{"formula": "MoS2 with 45% WS2, doped with 10^20.7 cm⁻³ Nb, grown at 1100 °C with anion share 1", "xc": "VASP (PBEsol with hybrid band edges)", "log10 of the free hole concentration p in cm⁻³": 20.70, "acceptor level E_A [eV]": 0.181, "log10 dopant solubility [cm^-3]": 20.45, "thermodynamic supersaturation [eV]": 0.199}
{"formula": "MoPZr", "sg": "P-62m", "xc": "DFT-PBE", "formation energy from the elements [eV per atom]": -1.01}
{"formula": "HgO2Sr", "sg": "R-3m", "xc": "DFT-HSE06", "computed E_g (direct) [eV]": 4.20}
{"formula": "half-Heusler NiSbTb", "case": "interstitial H atom", "xc": "DFT-r2SCAN", "remark": "4f moments left out", "binding energy of a single interstitial H atom [eV]": -0.72, "ΔV_rel(H_i) [Å3]": 5.9, "change in total magnetization of the cell upon insertion of one H atom [Bohr magnetons]": 0.00}
{"formula": "AcGe2Ni", "sg": "I41/amd", "xc": "DFT-r2SCAN", "formation energy from the elements [eV per atom]": -0.72}
{"formula": "B4Nb3W (001)", "sg": "Amm2", "xc": "learned potential, on a structure that it relaxed and DFT didn't", "adsorption energy of atomic hydrogen with the structure optimized and evaluated by a machine-learning potential [eV]": -0.92, "E_ads(OH) from MLIP relaxation [eV]": -1.93, "ΔE_ads(H) − ΔE_ads(OH) (MLIP energies, MLIP-relaxed geometry) [eV]": 1.01}
{"formula": "Cu2O2Zn", "sg": "I4/mmm", "xc": "DFT-r2SCAN", "atomic volume [Å³ per atom]": 17.7}
{"formula": "BrClEu2F2", "sg": "P4mm", "xc": "DFT-r2SCAN", "elongation of the crystal's equilibrium form": 1, "equilibrium morphology flatness": 2.77, "proportion of the equilibrium particle surface occupied by the dominant facet type [%]": 55, "weighted surface energy of the Wulff shape [J m⁻²]": 0.34, "formation energy of a 5-nanometer particle [eV per atom]": -3.319, "Wadell sphericity of the Wulff polyhedron": 0.78}
{"formula": "CsMgCl3", "sg": "P63/mmc", "xc": "r2SCAN+rVV10", "crystal density [g/cm³]": 3.19, "E_compound − E_competing phases [meV per atom]": -26, "E_coh [eV per atom]": 3.66, "observed": "density = 3.07 g/cm³ (hexagonal, CsNiCl3 type, single crystal, directly measured density)"}
{"formula": "DyO4Ta", "sg": "P2/c", "xc": "DFT-r2SCAN", "remark": "4f levels left out", "computed band gap [eV]": 4.57}
{"formula": "MgAl2Se2S2", "sg": "R-3m", "xc": "r2SCAN+rVV10", "computed band gap [eV]": 1.61}
{"formula": "B2BaRh2", "sg": "Fddd", "xc": "DFT-r2SCAN", "atomic volume [Å³ per atom]": 16.0, "observed": "B2BaRh2 (I4/mmm): volume = 17.24 Å³/atom (diffraction)"}
{"formula": "AlPO4 with the ATS framework at 310 K and 0.7 bar", "xc": "PBE-D3(BJ)", "E − E_quartz [kJ/mol per T]": 10.2}
{"formula": "AcN2Th (10-14)", "sg": "R-3m", "xc": "DFT-PBE", "surface energy [J m⁻²]": 0.78}
{"formula": "CRu3Ta", "sg": "Pm-3m", "xc": "DFT-r2SCAN", "formation energy from the elements [eV per atom]": -0.08}
{"formula": "F6Li2Pb", "sg": "P-31m", "xc": "r2SCAN+rVV10", "computed band gap [eV]": 3.96}